Computed values

In experiments on CaF2 (Fm-3m), the highest zone-centre phonon is 323 cm⁻¹ (fluorite, single crystal, 300 K, Raman spectroscopy). When α-CaF₂ is calculated with PBE+D3 (remark: without LO-TO splitting), the highest Γ-point phonon frequency is 315 cm⁻¹.
When Janus SnSSe (P3m1) (+2.4% biaxial strain in the (0001) plane) is calculated with PBE+D3(BJ) (remark: without LO-TO splitting), the highest Γ-point phonon frequency is 289 cm⁻¹.
Experiment gives ZnO (P63mc) a highest zone-centre phonon of 551.7 cm⁻¹ (single crystal, 10 K, inelastic neutron scattering). When zinc-blende ZnO is calculated with DFT (r2SCAN) (remark: without LO-TO splitting), the highest Γ-point phonon frequency is 399 cm⁻¹.
Measurements on HfO2 (monoclinic, P21/c) find a highest zone-centre phonon of 774 cm⁻¹ (highest Raman-active mode, Raman spectroscopy). We ran PBE+D3(BJ) on HfO2 (P42/nmc) (remark: without LO-TO splitting) and found that its highest Γ-point phonon frequency is 659 cm⁻¹.
When monoclinic Fe₄PtNi₃ (C2/m) is calculated with PET-OMat-S (machine-learned potential) (remark: without LO-TO splitting), the highest Γ-point phonon frequency is 286 cm⁻¹.
When trigonal MgZnO₂ (P3m1) (+3% uniaxial strain along [11-20]) is calculated with DFT (r2SCAN) (remark: without LO-TO splitting), the highest Γ-point phonon frequency is 538 cm⁻¹.
When hexagonal Cu₃Sn (P6₃/mmc) (-1.5% uniaxial strain along [1-100]) is calculated with MACE-MPA-0 (machine-learned potential) (remark: without LO-TO splitting), the highest Γ-point phonon frequency is 193 cm⁻¹.
We ran SevenNet-l3i5 (machine-learned potential) on rhombohedral Ga₇N₂As₅ (R3m) (remark: without LO-TO splitting) and found that its highest Γ-point phonon frequency is 466 cm⁻¹.
We ran DFT-PBEsol on antiperovskite Y₃InC (+1.2% biaxial strain in the (110) plane) (remark: without LO-TO splitting) and found that its highest Γ-point phonon frequency is 320 cm⁻¹.
We ran DFT-PBEsol on tetragonal WO₃ (P4/nmm) (+1.5% biaxial strain in the (001) plane) (remark: without LO-TO splitting) and found that its highest Γ-point phonon frequency is 976 cm⁻¹.
We ran revPBE on trigonal Li₂ScAlO₄ (P3̄m1) (remark: without LO-TO splitting) and found that its highest Γ-point phonon frequency is 916 cm⁻¹.
Experiment gives unstrained NbTe2 (monoclinic distorted 1T, C2/m) a highest zone-centre phonon of 254.1 cm⁻¹ (Raman spectroscopy). When 1T-NbTe₂ (P3̄m1) (-1.5% biaxial strain in the (0001) plane) is calculated with PBE+D3(BJ) (remark: without LO-TO splitting), the highest Γ-point phonon frequency is 265 cm⁻¹.
In experiments on C (diamond, Fd-3m), the highest zone-centre phonon is 1332 cm⁻¹ (single crystal, T2g, Raman). When rhombohedral graphite (C) (R-3m) is calculated with rev-vdW-DF2 (remark: without LO-TO splitting), the highest Γ-point phonon frequency is 1553 cm⁻¹.
When cubic NbZn₂ (Fd3̄m) is calculated with MACE-MPA-0 (machine-learned potential) (remark: without LO-TO splitting), the highest Γ-point phonon frequency is 296 cm⁻¹.
When InAlO3 (P63/mmc) (at 3 GPa) is calculated with PET-OMAD-S+D3(BJ) (machine-learned potential) (remark: without LO-TO splitting), the highest Γ-point phonon frequency is 784 cm⁻¹.
We ran DFT-PBEsol on hexagonal KCaCO₃F (P6̄m2) (-3.6% biaxial strain in the (0001) plane) (remark: without LO-TO splitting) and found that its highest Γ-point phonon frequency is 1497 cm⁻¹.
We ran MACE-MPA-0 (machine-learned potential) on trigonal TiSiO₄ (P321) (remark: without LO-TO splitting) and found that its highest Γ-point phonon frequency is 1126 cm⁻¹.
We ran MACE-MPA-0 (machine-learned potential) on tetragonal BaCaZr₂O₆ (P4/mmm) (on the lattice of BaSrZr2O6) (remark: without LO-TO splitting) and found that its highest Γ-point phonon frequency is 767 cm⁻¹.
We ran DFT-PBEsol on Al3As2Sb (P3m1) (+1.5% uniaxial strain along [0001]) (remark: without LO-TO splitting) and found that its highest Γ-point phonon frequency is 361 cm⁻¹.
As measured, unstrained GeTe (rhombohedral, R3m) has a highest zone-centre phonon of 122 cm⁻¹ (A1 mode, Raman). We ran PET-OMAD-S (machine-learned potential) on α-GeTe (-0.8% biaxial strain in the (10-10) plane) (remark: without LO-TO splitting) and found that its highest Γ-point phonon frequency is 100 cm⁻¹.
Measurements on GeO2 (P3221) find a highest zone-centre phonon of 960 cm⁻¹ (Raman). When quartz-type GeO₂ is calculated with DFT-PBE (remark: without LO-TO splitting), the highest Γ-point phonon frequency is 882 cm⁻¹.
When orthorhombic ZrTi₃Se₈ (Cmmm) is calculated with GFN1-xTB (tight binding) (remark: doubtful: it relaxed to a cell whose proportions differ from the given one's by over 8%; without LO-TO splitting), the highest Γ-point phonon frequency is 267 cm⁻¹.
When rhombohedral Na₄Rh₂HgSi (R3m) is calculated with PET-OMAD-S (machine-learned potential) (remark: without LO-TO splitting), the highest Γ-point phonon frequency is 295 cm⁻¹.
When cubic Li₂Sr (Fd3̄m) is calculated with DFT-PBEsol (remark: without LO-TO splitting), the highest Γ-point phonon frequency is 275 cm⁻¹.
We ran SevenNet-0 (machine-learned potential) on tetragonal Pb₂HfSnO₆ (P4/mmm) (remark: without LO-TO splitting) and found that its highest Γ-point phonon frequency is 724 cm⁻¹.
We ran SevenNet-0+D3(BJ) (machine-learned potential) on trigonal Zn₂NCl (P3m1) (+1% biaxial strain in the (0001) plane) (remark: without LO-TO splitting) and found that its highest Γ-point phonon frequency is 544 cm⁻¹.
When trigonal In₂AlP₂As (P3m1) is calculated with PET-OMAD-S (machine-learned potential) (remark: without LO-TO splitting), the highest Γ-point phonon frequency is 414 cm⁻¹.
When In2AlP2Sb (I-4m2) is calculated with DFT (r2SCAN) (remark: without LO-TO splitting), the highest Γ-point phonon frequency is 379 cm⁻¹.
Experimentally, unstrained Te (P3221) has a highest zone-centre phonon of 142 cm⁻¹ (Raman). We ran PET-OMat-S+D3(BJ) (machine-learned potential) on trigonal Te (P3121) (-0.8% biaxial strain in the (0001) plane) (remark: without LO-TO splitting) and found that its highest Γ-point phonon frequency is 134 cm⁻¹.
When B2 NiGa (Pm3̄m) (-3% biaxial strain in the (110) plane, other dimensions held) is calculated with SevenNet-0 (machine-learned potential) (remark: without LO-TO splitting), the highest Γ-point phonon frequency is 258 cm⁻¹.
We ran vdW-DF on InAlSb2 (R3m) (remark: without LO-TO splitting) and found that its highest Γ-point phonon frequency is 291 cm⁻¹.
When orthorhombic K₂Na₂GeSe₄ (Fddd) is calculated with DFT (r2SCAN) (remark: without LO-TO splitting), the highest Γ-point phonon frequency is 288 cm⁻¹.